Calculations on ZnRh2 intermetallic in Fd-3m, cubic (in the unit cell of MgRh2) with OFR2 (remark: doubtful) yield a net spin moment of 0.00 Bohr magnetons per atom.
Calculations on the gold lead bismuth antimonide Au2Pb2BiSb in P-4m2, tetragonal with SCAN+rVV10 (remark: doubtful) yield a density of electronic states g(E) within roughly 0.4 eV on either side of the Fermi level of 0.307 states/eV per atom.
With PBEsol, we obtain for WSiC2 in Pmc2_1, orthorhombic a volume of 10.9 Å^3/atom.
With EAM (force field), we obtain for CoPt2Cu in Pmmm a volume of 12.8 Å^3/atom.
With MACE-MPA-0 (machine-learned potential), we obtain for W4Ru3 intermetallic in R3m, rhombohedral a shear modulus (VRH average) of 54.67 GPa, an E_VRH of 153.8 GPa, a c11 of 410.1 GPa, a c12 of 222.2 GPa, a c13 of 198.3 GPa and a c33 of 418.4 GPa.
With r2SCAN, we obtain for ZnPtSn in F-43m a ρ of 10.74 g/cm³, a mean distance to the closest neighbouring atom of 2.670 Å, a cell length a of 6.166 Å and an average nearest-neighbor distance at the 4-coordinate Zn site of 2.670 Å.
With evGW0@PBEsol, we obtain for BeCN2 in I-4m2, tetragonal (under an applied pressure of 10 GPa) a computed bandgap energy of 6.14 eV.
Calculations on ordered Cd0.6Zn0.4Se0.6S0.2Te0.2 in Cm, monoclinic (uniaxial [010] strain of -1%) with rev-vdW-DF2 yield a volume of 27.3 Å^3/atom.
With PBEsol, we obtain for Cs2PdBr3Cl in Amm2, orthorhombic a wavenumber of the lowest-lying optical phonon at the Brillouin zone centre (negative if imaginary) of 50.48 1/cm, a ⟨ε∞⟩ of 2.944 and a static refractive index n(0) averaged over directions of 1.716.
Calculations on the rubidium silver rhodium hydride Rb2AgRhH6 in P-3m1, trigonal (-3% isotropic strain within the (0001) plane) with LDA yield a volume of 14.2 Å^3/atom.
Calculations on HfPt2Cu intermetallic in P4/mmm, tetragonal with MACE-MPA-0 (machine-learned potential) yield an E_f of -0.80 eV/atom.
With r2SCAN, we obtain for tetrataenite (NiFe) (shear strain of +3.6% between the [001] and [100] directions) a density of electronic states g(E) within roughly 0.2 eV on either side of the Fermi level of 0.627 states/eV per atom, an average Fermi velocity of 4.890 10⁵ m/s, a spin polarization ratio near the Fermi energy of -53.09 %, a largest atomic spin magnetic moment of 2.965 μB, an elastic strain energy of 5.219 meV per atom and a stress in shear of 4.254 GPa. In the lab, unstrained Fe0.5Ni0.5 (alloy, Fm-3m) shows an ordered moment of 2.6 μB (for Fe, neutron diffraction and magnetometry).
Calculations on Sr4SeTe3 in Cmmm with LDA+SOC yield a volume of 33.2 Å^3/atom.
With PBEsol, we obtain for ZrNb2Mo3 intermetallic in P4/mmm, tetragonal (in the unit cell of TiNb2Mo3) a product of resistivity and electron mean free path along the c direction of 6.685 10⁻¹⁶ Ω m².
Calculations on ordered Cd0.5Hg0.25Zn0.25Te in Pmm2, orthorhombic with HSE06 (remark: without LO-TO splitting) yield a highest phonon wavenumber at q = 0 (without LO–TO splitting) of 169 1/cm.
With PBEsol, we obtain for the rubidium potassium sulfide RbKS5 in Cm, monoclinic a wavenumber of the lowest-lying optical phonon at the Brillouin zone centre (negative if imaginary) of 26.89 1/cm, a ⟨ε∞⟩ of 3.700 and a static refractive index n(0) averaged over directions of 1.923.
With PBEsol, we obtain for wurtzite CdS in P63mc (-0.5% uniaxial strain along [1-100]) a volume of 24.8 Å^3/atom. In the lab, unstrained CdS (P63mc) shows a volume of 25.12 Å³/atom (diffraction).
Calculations on the rubidium magnesium copper selenide RbMgCuSe2 in Cmme, orthorhombic with r2SCAN (remark: doubtful) yield a hole effective mass (harmonic mean over directions) of 1.250 m_e.
Calculations on CaScZn4 intermetallic in Pmmm, orthorhombic (-2% isotropic strain within the (001) plane) with PBEsol yield a volume of 17.8 Å^3/atom.
With HISS, we obtain for ordered Ga0.2Sc0.8N in I-4, tetragonal a c33 of 201.7 GPa, a c44 of 87.58 GPa, a maximum zone-centre vibrational frequency of the computational cell of 640.1 1/cm, a Poisson's ratio (Hill) of 0.349, a longitudinal wave velocity of the polycrystalline aggregate of 7.859 km s⁻¹ and a shear sound speed (polycrystalline) of 3.786 km s⁻¹.
Calculations on zinc-blende MgSe in F-43m (+3% biaxial strain in the (001) plane, other dimensions held) with r2SCAN yield a wavenumber of the lowest-lying optical phonon at the Brillouin zone centre (negative if imaginary) of 245.2 1/cm, a ⟨ε∞⟩ of 4.239, a static refractive index n(0) averaged over directions of 2.059 and a double refraction (ne − no) of -0.006. Measurements on unstrained MgSe (phase not stated) find a refractive index of 2.44 (at 589 nm). Measurements on unstrained MgSe (rock-salt, Fm-3m) find an electronic permittivity of 5.95.
Calculations on Mg5STe4 in R3m with r2SCAN yield a ρ of 3.513 g/cm³, a mean distance to the closest neighbouring atom of 2.687 Å, a cell length a of 4.454 Å and an average nearest-neighbor distance at the 4-coordinate Mg site of 2.735 Å.
Calculations on OsAs4 in C2221 with HSE06 yield a computed minimum direct energy gap of 1.391 eV.
With LDA, we obtain for hcp Al in P6_3/mmc, hexagonal (shear strain of +2.4% between the [1-100] and [0001] directions) (remark: without LO-TO splitting) a highest phonon wavenumber at q = 0 (without LO–TO splitting) of 330 1/cm.
Calculations on SnBi3 intermetallic in Pmm2, orthorhombic with HSE06 (remark: without LO-TO splitting) yield a highest phonon wavenumber at q = 0 (without LO–TO splitting) of 98 1/cm.
With MACE-MPA-0 (machine-learned potential), we obtain for Pd2ZnAl in Fm-3m a maximum zone-centre vibrational frequency of the computational cell of 261.6 1/cm.
Calculations on the copper scandium aluminum selenide Cu2ScAlSe4 in I-42m, tetragonal (+1.5% biaxial (001) strain at constant perpendicular cell length) with HSE06 yield a computed minimum direct energy gap of 2.384 eV, an elastic strain energy of 4.554 meV per atom and a mean in-plane stress σ∥ (positive = tensile) of 2.030 GPa.
Calculations on Ti2Pt3 in C2/m with r2SCAN yield a ρ of 14.72 g/cm³, a mean distance to the closest neighbouring atom of 2.679 Å, a cell length a of 8.741 Å, a unit-cell edge length b of 3.897 Å, a unit-cell parameter c of 6.117 Å and a conventional-cell β of 132.5 °.
Calculations on the lanthanum nickel silicide La2Ni3Si in P-6m2, hexagonal with SevenNet-l3i5 (machine-learned potential) yield an E_f of -0.54 eV/atom.
With r2SCAN, we obtain for ordered In0.4Ga0.4Al0.2As0.6P0.4 in Cm, monoclinic an electron effective mass of 0.08 m_e.
With r2SCAN, we obtain for Cd2Mg2SeTe3 in Pmm2 (remark: without LO-TO splitting) a highest phonon wavenumber at q = 0 (without LO–TO splitting) of 273 1/cm.
With SCAN+rVV10, we obtain for Nb4CuGa intermetallic in I422, tetragonal a density of electronic states g(E) within roughly 0.2 eV on either side of the Fermi level of 0.727 states/eV per atom.